Calculated properties

formula & symmetry & system & theory & result \\
\hline
Si₂Te & P2/c, #13 & (010)-oriented surface & r2SCAN+rVV10 & surface energy 0.2 J/m² \\
KSrN₄ & I4₁/amd, #141 & (101)-oriented surface & r2SCAN+rVV10 & work function 1.5 eV \\
Sr₃ZnAl₄ & Pmmn, #59 & (100)-oriented surface & r²SCAN & work function 3.2 eV \\
Bi₈Se₃ & R3̄m, #166 & - & Meep, on r2SCAN+D4 & wire-grid extinction ratio at 193 nm 4.1 dB; wire-grid transmittance at 193 nm 17 % \\
Ni3Hg2S2 & R-3m & - & r²SCAN & density 9.11 g/cm³; energy above competing phases 19 meV/atom; states at Fermi level 0.43 per eV per atom \\
Ti₂VO₅ & C2/c, #15 & - & r2SCAN+U with independent particles and r2SCAN+U's gap, at long wavelengths & long-wave birefringence by independent particles 0.730; long-wave refractive index by independent particles 3.21 \\
Ca2YO3 & Immm & pH: 7 & a Pourbaix diagram (r2SCAN, with tabulated energies of ions and oxides) & driving force to decompose in water at pH 7 and 1.23 V 1.19 eV per atom; share of its atoms other than O and H that dissolve or leave as gas at pH 7 and 1.23 V 100 %; volume of the solids with oxygen that it turns into at pH 7 and 1.23 V, over its own 0.0 \\
Cd₂ZnS₃ & Imm2, #44 & - & r²SCAN & density 4.59 g/cm³; energy above competing phases 12 meV/atom; cohesive energy 2.93 eV/atom \\